Simulation summary

compound & symmetry & case & method & remark & result & observed \\
\hline
AgHgCdInS4 & I-4, #82 & (103) surface plane & r2SCAN+rVV10 & - & γ_surf 0.59 J/m^2 & - \\
LuCuO3 & Pnma, #62 & - & HSE06, on the structure from r2SCAN+U, of the electrons alone, at long wavelengths & - & real part of the refractive index 2.994; n_max − n_min 0.229 & - \\
CaMgNH & Pmmn, #59 & - & r²SCAN & - & formation energy from the elements -0.88 eV/atom & - \\
Au7InGa3Rh3O14 & P63 & temperature: 300, grain: 50 & Boltzmann equation in PET-MAD, on a structure that the potential relaxed and DFT didn't & - & 4ph share of the total scattering rate of heat-carrying phonons at 300 K (phonon BTE with an ML potential) 7.7 %; phonon MFP at 50% of cumulative κ_L at 300 K from the Boltzmann transport equation with an MLIP 180.9 nm; κ_L along a at 300 K (MLIP, BTE) 10.37 W m⁻¹ K⁻¹; phononic thermal conductivity κ_ph parallel to the crystallographic b axis at 300 K from the BTE with a machine learning potential (MLP) 10.37 W m⁻¹ K⁻¹; κ_L,c(300 K) from MLIP + phonon BTE 17.73 W m⁻¹ K⁻¹; average lattice thermal conductivity at 300 K for a grain size of 50 nm (BTE, machine-learning potential) 4.13 W m⁻¹ K⁻¹ & - \\
Tl2Mg3Te4 & P-3m1, #164 & - & r2SCAN+rVV10 & - & formation energy from the elements -0.75 eV/atom & - \\
Ti3BeB5 & R32, #155 & - & r2SCAN, harmonic & - & softest optical mode frequency at the Γ point (r2SCAN, negative for an unstable mode) 287 1/cm; r2SCAN maximum zone-center phonon frequency without the nonanalytic correction 900 1/cm; minimum r2SCAN phonon frequency at cell-doubling zone-boundary points (negative if imaginary) 230 1/cm; largest imaginary phonon frequency (r2SCAN, given as negative, 0 if none) 0 1/cm; upper limit of the r2SCAN phonon spectrum 904 1/cm; r2SCAN phonon frequency averaged over all modes 532 1/cm & - \\
FeSbSe & P21/c, #14 & (11-1) surface plane, no spin & r2SCAN+rVV10 & - & γ_surf 1.39 J/m^2 & - \\
TmCuO2 & R-3m, #166 & - & r²SCAN & - & volume per atom 14.6 Å3/atom & - \\
HfGeAs & P4/nmm & - & r²SCAN & - & net magnetization 0.00 μB/atom & - \\
Gd2AlSbO7 & Imma & - & r²SCAN & - & D_calc 7.24 g/cm^3; energy above the convex hull of competing phases 10 meV/atom; atomization energy per atom 6.12 eV/atom & - \\
Lu2ZrS5 & Pnma, #62 & - & r2SCAN+rVV10 with the gap of HSE06, with independent particles & - & highest principal refractive index n_max (λ → ∞) 2.89; effective single-oscillator energy 5.3 eV & - \\
MgAl2SiP4 & Cm & - & r²SCAN & without LO-TO splitting & top zone-centre optical mode 487 1/cm & - \\
KSrCu2Sb2 & P-3m1 & - & r2SCAN+rVV10 & - & D_calc 5.03 g/cm^3; energy above the convex hull of competing phases 47 meV/atom; atomization energy per atom 3.34 eV/atom; electronic DOS g(E_F) 0.22 per eV per atom & - \\
Y2MnCo3 & R-3m & (11-23) surface & r²SCAN & - & workfunction 3.25 eV & - \\
KNaGa2BiSb7 & Pmn21 & - & HSE06 & - & calculated minimum vertical gap between the valence and conduction bands 0.69 eV & - \\
Ca2MgHgS4 & P-3m1 & - & r²SCAN & - & net magnetization 0.00 μB/atom & - \\
GdLuO3 & R-3, #148 & - & HSE06 & - & formation energy from the elements -3.56 eV/atom & - \\
K2H & P-3m1, #164 & (01-11) surface plane & r²SCAN & - & workfunction 2.07 eV & - \\
Si2P2S & Cmc21, #36 & - & r2SCAN, static, by perturbation theory & - & maximum co-polarised NLO coefficient d in the static limit 80.81 pm/V; powder-averaged static SHG coefficient 35.59 pm/V & - \\
PrW4Si2 & Cmmm & - & r²SCAN & - & formation energy from the elements -0.04 eV/atom & - \\
Si2Te3 & P63/mmc & - & vdW-DF-cx & - & D_calc 5.62 g/cm^3; energy above the convex hull of competing phases 23 meV/atom; electronic DOS g(E_F) 0.25 per eV per atom & Si2Te3 (hexagonal, P-31c): density = 4.5 g/cm³ \\
SiOS & P212121, #19 & - & r2SCAN+D4 & - & bulk modulus B_0 35 GPa & - \\
PtGa2V2Te7 & P63/mmc & - & Boltzmann equation in r2SCAN+D4 & without scattering by spins & mean κ_lat at T = 300 K obtained by solving the phonon Boltzmann equation with r2SCAN force constants 8.61 W m⁻¹ K⁻¹ & - \\
BeTaTe & Cmcm, #63 & - & r²SCAN & - & D_calc 9.05 g/cm^3; energy above the convex hull of competing phases 87 meV/atom; atomization energy per atom 4.99 eV/atom; electronic DOS g(E_F) 0.42 per eV per atom & - \\
LiLuMg18Se16S4 & P3m1, #156 & gap: G0W0, wavelength: 589, thickness: 500 & r2SCAN with independent particles and G0W0's gap, at 589 nm & - & refractive index n at 589 nm (below the direct band gap) 2.35; birefringence Δn at 589 nm for a photon energy below the direct gap 0.015 & - \\
Sr5Ca4MgTe10 & P-1, #2 & - & r²SCAN & - & volume per atom 34.4 Å3/atom & - \\
SrCo(SO4)2 & R-3 & - & r2SCAN+U & the magnetic order is undecided & maximum local moment m_max 2.66 Bohr magnetons; saturation magnetization 0.25 T; energetic preference for ferromagnetism over the lowest-lying alternative ordering 0.0 meV per magnetic atom & - \\
RaCu2O4 & Cmmm & - & r2SCAN+U & - & modulus of elasticity in shear 27 GPa; Young's modulus 70 GPa & - \\
NaVMoO6 & P1 & - & r2SCAN+rVV10 & - & bulk modulus B_0 73 GPa & - \\
NaTlS & Pnma, #62 & (001) surface plane & r²SCAN & - & γ_surf 0.21 J/m^2 & - \\
potassium hexachlorotitanate & P21/c, #14 & no spin & r2SCAN+U+rVV10 & - & volume per atom 25.5 Å3/atom & K2TiCl6 (Fm-3m): volume = 26.08 Å³/atom (diffraction) \\
MgGaON & Pca21, #29 & - & HSE06 & - & net magnetization 0.00 μB/atom & - \\